As2 Ca1 in Pnma, no. 62, Si atom occupying an As lattice site (7-fold site), sublattice concentration 1/16 by HSE06 hybrid DFT => calculated gap between the highest occupied and lowest unoccupied levels 0.000 eV
Nb2 Te3(010) slab in P2_1/m, no. 11, 5.4 Å slab by optPBE-vdW => calculated band gap Eg 0.2 eV
Se1 Ti3 in Pm-3n, no. 223 by PET-OMat-S (machine-learned potential) => heat of formation -0.4 eV/atom
Ce1 Ir1 O6 Sr2 in P2_1/c, no. 14, neutral Sr-on-Ir antisite, cell size N_atoms = 40 by HSE06 hybrid DFT (remark: doubtful: differences from other cells or methods may come from unequal k-meshes, smearings or other settings) => maximum local spin moment 0.878 μB
As1 P3 Te6 in Cm, no. 8 by rVV10 => isotropic shear modulus μ (Hill approximation) 14.60 GPa, polycrystalline Young's modulus (Hill) 37.75 GPa, largest normal-mode wavenumber at the simulation cell's Brillouin-zone center 255.8 cm-1, excess enthalpy over a mechanical mixture of R-3m As2Te3 and R-3m P2Te3 -8.182 meV atom⁻¹, νH 0.293
Au1 Ba1 O2(11-20) slab in R-3m, no. 166, 8.4 Å slab by DFT (PBEsol) => specific surface energy 0.4 J/m²
Cl1 Eu1 F1 in P4/nmm, no. 129 by PBEsol+SOC (remark: doubtful) => maximum local spin moment 6.640 μB, magnitude of the largest atomic orbital magnetic moment 0.053 μB
rocksalt lanthanum monotelluride in Fm-3m, no. 225 by DFT (PBEsol) => volume per atom 33 Å³/atom; vs experiment: volume 32.91 Å³/atom (diffraction)
Zr5TiZn4 in P4/mmm, (110) surface, 9.2 Å film by r2SCAN meta-GGA => electronic DOS in a window of about ±0.2 eV centered on the Fermi energy 0.845 states/eV per atom
C6 Hf4 Ta1 V1 in P1, no. 1, neutral Hf-site vacancy (site 2 of 4), relative to the pure elements, supercell of 36 atoms by vdW-DF (remark: doubtful: it includes the strain energy of another functional's geometry) => defect formation energy 6.5 eV
Cu2 Ir1 Mg3 in P-3m1, no. 164 by DFT (PBEsol) => lowest optical-branch frequency at the BZ center (negative for an imaginary mode) 55.27 cm-1
As2 In1 Sr2 in Cc, no. 9 by TASK => electronic DOS in a window of about ±0.4 eV centered on the Fermi energy 0.198 states/eV per atom
copper germanium sulfide in Cm, no. 8 by HSE06 hybrid DFT => electronic DOS in a window of about ±0.4 eV centered on the Fermi energy 0.012 states/eV per atom
L10 CoPt, Mg atom occupying a Pt lattice site, sublattice concentration 1/16 by DFT (PBEsol) => electronic DOS in a window of about ±0.4 eV centered on the Fermi energy 1.185 states/eV per atom, spin polarisation of the electronic states near the Fermi level -56.46 %, net spin magnetic moment per cell 34.56 μB, maximum local spin moment 1.837 μB
Ba2 H3 N3 Sr4 in C2/m, no. 12 by DFT (PBEsol) => mean high-frequency relative permittivity 6.848, static refractive index n(0) averaged over directions 2.617
GdIr2Si2 in I4/mmm by DFT (PBEsol) (remark: not the ground state) => total magnetic moment per atom 1.4 μB/atom
stannite Cu2HgGeTe4(100) slab in I-42m, no. 121, 15.3 Å slab by HSEsol+SOC => calculated band gap Eg 0.2 eV
Sc2Ru4GaIn in P4/mmm by r2SCAN meta-GGA => cell length a 4.464 Å, unit cell dimension c 6.293 Å, D_calc 8.986 g/cm3, average nearest-neighbor distance 2.705 Å, avg. distance from In to its 8 NNs 2.787 Å
K2 Rh2 S1 Se3 in Cm, no. 8 by PET-OMat-S (machine-learned potential) => heat of formation -0.7 eV/atom
rhombohedral LaNiO3, vanadium atom occupying a Ni lattice site, sublattice concentration 1/8 by r2SCAN meta-GGA => cell length a 5.491 Å, unit cell dimension c 13.15 Å, average distance from the dopant site to its 6 nearest neighbors 1.871 Å, volume change per atom 1.587 %
GeSb4S7 in P21/m, Cl substituting for S (site 6 of 7), 1 in 28 by HSE06 hybrid DFT => calculated maximum gap around the Fermi energy 1.354 eV, calculated gap between the highest occupied and lowest unoccupied levels 0.000 eV
Co2 Ir1 Ni5 in I4/mmm, no. 139 by r2SCAN meta-GGA => heat of formation 0.0 eV/atom
Fe1 Ga5 Ru4(110) slab in P4/mmm, no. 123, 4.2 Å slab by DFT (PBEsol) => average nearest-neighbor distance 2.533 Å, film thickness t from the outermost nuclear positions 2.711 Å, min. internuclear distance 2.487 Å
Ni7 Zn3 in C2/m, no. 12 by DFT (PBEsol) => polycrystalline longitudinal sound velocity 5.687 km/s, polycrystalline shear wave velocity 2.892 km/s, elastic-constant Debye temperature TD 433.8 K
Hf1 N5 Ti3 Zr1 in I4mm, no. 107, C atom occupying a N lattice site (next to 1 Hf, 4 Ti and 1 Zr), with 20% carbon by DFT (PBEsol) => electronic DOS in a window of about ±0.4 eV centered on the Fermi energy 0.358 states/eV per atom
TiNbCN in P-6m2 by vdW-DF3-opt1 => electronic DOS in a window of about ±0.4 eV centered on the Fermi energy 0.487 states/eV per atom
Ag5 Br2 F3(100) slab in C2/m, no. 12, 5.1 Å slab by HSE06 hybrid DFT => calculated band gap Eg 2.4 eV
BaMg3Ga2 in C2/m, (100) surface, 7.7 Å film by HSE03 => electronic DOS in a window of about ±0.2 eV centered on the Fermi energy 0.518 states/eV per atom
Ag6 Hf3 Ti2 Zr1 in Cmm2, no. 35 by PET-OMat-S (machine-learned potential) => isotropic shear modulus μ (Hill approximation) 46.86 GPa, polycrystalline Young's modulus (Hill) 122.9 GPa, largest normal-mode wavenumber at the simulation cell's Brillouin-zone center 229.6 cm-1, excess enthalpy over a mechanical mixture of P4mm HfZrAg2 and P4mm HfTiAg2 7.018 meV atom⁻¹, νH 0.311, polycrystalline longitudinal sound velocity 4.137 km/s
Ba2SrAg6 in P-31m by optB88-vdW => electronic DOS in a window of about ±0.4 eV centered on the Fermi energy 0.403 states/eV per atom
Al5 Nb3 in P4/mmm, no. 123 by r2SCAN meta-GGA => cell length a 3.961 Å, unit cell dimension c 8.285 Å
1T-tantalum disulfide, Mo atom occupying a Ta lattice site, sublattice concentration 1/9 by rVV10 (remark: doubtful: a reported test of magnetic order or of stability may not show what is said of it) => electronic DOS in a window of about ±0.4 eV centered on the Fermi energy 0.375 states/eV per atom